We ran HSE06 hybrid DFT on trigonal Al8P4As3Sb (space group P3m1) and found that its theoretical energy band gap is 0.99 eV. We ran HSE06 hybrid DFT on tetragonal CGe2 (space group I41/amd) and found that its DOS within ~0.2 eV of EF is 0.057 states/eV per atom. When PdSnTe4 (space group C2/m) (on the lattice of PdSnSe4) is calculated with rVV10, the lowest zone-center optical phonon frequency (negative if imaginary) is 26.09 cm⁻¹. When rhombohedral Hf2TaCN (space group R3m) (lattice fixed to that of Hf2ZrCN) is calculated with HISS, the DOS within ~0.2 eV of EF is 0.175 states/eV per atom. When hexagonal SrIr3Ga2 (space group P6/mmm) is calculated with PET-OMAD-S (machine-learned potential) (remark: without LO-TO splitting), the highest Γ-point phonon frequency is 278 cm⁻¹. We ran HSE06 hybrid DFT on CuAlSnSe4 (space group I-4) (+1% biaxial strain in the (001) plane) and found that its atomic volume is 25.7 Å³/atom. We ran PET-OMat-S (machine-learned potential) on HfNb2O4 (space group I41/amd) (remark: doubtful: this method may have relaxed the cell to another structure than the given one; without LO-TO splitting) and found that its highest Γ-point phonon frequency is 628 cm⁻¹. We ran GGA-PBEsol on FeIr2 (space group P-3m1) and found that its total magnetic moment per atom is 0.78 μB/atom. When ZrCuAg2 (space group I4/mmm) is calculated with BEEF-vdW (remark: without LO-TO splitting), the highest Γ-point phonon frequency is 193 cm⁻¹. We ran DFT-LDA on tetragonal ordered IrGa0.75Al0.25 (space group P4/mmm) and found that its atomic volume is 13.5 Å³/atom. When tetragonal NaAuZn2Sn (space group I4mm) is calculated with SevenNet-l3i5 (machine-learned potential) (remark: without LO-TO splitting), the highest Γ-point phonon frequency is 148 cm⁻¹. When CoSb2-type iridium dinitride is calculated with HSE06 hybrid DFT, the theoretical energy band gap is 1.18 eV. We ran revM11 on monoclinic Mg4VSbAs6 (space group Cm) (remark: doubtful) and found that its theoretical direct band gap is 5.543 eV. We ran HSE06+D3(BJ) on tetragonal V3S2 (space group I4/mmm) (remark: doubtful: it relaxed to a cell whose proportions differ from the given one's by over 8%) and found that its elastic stiffness c33 is 173.9 GPa, its elastic stiffness c44 is 71.04 GPa and its Hill-averaged Poisson ratio is 0.186. When cubic NiCu4Sn (space group F-43m) (lattice fixed to that of AuCu4Sn) is calculated with PET-OMat-S (machine-learned potential) (remark: without LO-TO splitting), the highest Γ-point phonon frequency is 298 cm⁻¹. We ran rSCAN on rhombohedral In4PBiSb2 (space group R3m) and found that its DOS within ~0.2 eV of EF is 0.059 states/eV per atom. We ran PBEsol+SOC on ZnB2O4 (space group C2/c) and found that its me* is 0.55 m_0. We ran r2SCAN meta-GGA on rhombohedral Ti2AlC (space group R-3m) and found that its formation energy from the elements is -0.78 eV/atom. We ran r²SCAN+SOC on tetragonal Ca2AuPd (space group P4/mmm) and found that its formation energy from the elements is -0.75 eV/atom. When Mn2FeGa (space group F-43m) (-2% biaxial strain in the (001) plane) is calculated with PET-OMat-S (machine-learned potential), the strain energy per atom is 4.627 meV/atom and the average in-plane stress (tensile positive) is -3.020 GPa. We ran HSE06+BSE on Ag2ScF5 (space group Immm) (at 3 GPa) and found that its binding energy E_bind of the lowest momentum-direct exciton is 1.334 eV. When rhombohedral Ag5Sn (space group R32) ((10-10) biaxial strain, ε = +2.4%) is calculated with HSE12s, the theoretical energy band gap is 0.00 eV. We ran r2SCAN meta-GGA on monoclinic Ta5NbC3 (space group Cm) and found that its atomic volume is 13.8 Å³/atom. When tetragonal LaScPt2Zn (space group I-4m2) ((001) biaxial strain, ε = +3%) is calculated with r²SCAN+SOC, the DOS within ~0.2 eV of EF is 0.692 states/eV per atom, the strain energy per atom is 13.86 meV/atom and the average in-plane stress (tensile positive) is 3.357 GPa. We ran PBEsol on HSE06 bands + spin-orbit coupling on tetragonal ScY2AlN4 (space group I-4) and found that its orientation-averaged electron mobility at 300 K is 17.34 cm²/Vs, its basal-plane electron mobility at 300 K is 18.16 cm²/Vs, its μe along c at 300 K is 15.71 cm²/Vs, its hole mobility at 300 K averaged over x, y and z is 61.59 cm²/Vs, its in-plane (ab) hole mobility at 300 K is 68.40 cm²/Vs and its out-of-plane (c-axis) hole mobility at 300 K is 47.97 cm²/Vs. We ran r2SCAN meta-GGA on hexagonal Sr2Co6AlGa3 (space group P-6m2) and found that its density ρ is 6.513 g/cc, its average nearest-neighbour interatomic distance is 2.575 Å, its lattice constant a is 5.460 Å, its cell length c is 7.556 Å, its average distance from Ga to its 6 nearest neighbors is 2.460 Å and its average distance from Al to its 6 nearest neighbors is 2.461 Å. When tetragonal ScHfSn (space group P4/nmm) is calculated with HSE06 hybrid DFT, the theoretical energy band gap is 0.00 eV. We ran GGA-PBEsol on tetragonal BaPbF2Br2 (space group P4mm) and found that its bulk modulus B0 is 48 GPa. When Zr2V2C3Si (space group Imm2) is calculated with GGA-PBEsol, the atomic volume is 12.2 Å³/atom. We ran r2SCAN meta-GGA on orthorhombic Sr2HfSe4 (space group Pbam) (lattice fixed to that of Sr2HfS4) (remark: doubtful) and found that its static dielectric constant is 18.8. When trigonal NaInSe2 (space group P-3m1) is calculated with MS2, the atomic volume is 24.0 Å³/atom. Experiment gives NaInSe2 (R-3m) a volume of 23.79 Å³/atom (diffraction). We ran DFT-LDA on tetragonal Mg3Zn2Sn (space group P4/mmm) and found that its DOS within ~0.2 eV of EF is 0.375 states/eV per atom.